RhIn3 (P42/mnm): theory against experiment

Lattice constant c: calculated: DFT-LDA 7.051 Å; r2SCAN meta-GGA 7.188 Å | experiment: 7.111 Å (single crystal, single-crystal XRD)
Lattice constant a: calculated: r2SCAN meta-GGA 7.036 Å; DFT-LDA 6.929 Å | experiment: 6.983 Å (single crystal, single-crystal XRD)